[PET-OMat-S (machine-learned potential)] Se (selenium) in Pm3̄m: average volume per atom = 22.8 Å3/atom; vs expt.: Se (P21/c): volume = 30.28 Å³/atom (diffraction)
[DFT (r2SCAN)] RbLi₂F₃ (rubidium lithium fluoride) in I4/mmm: average volume per atom = 12.1 Å3/atom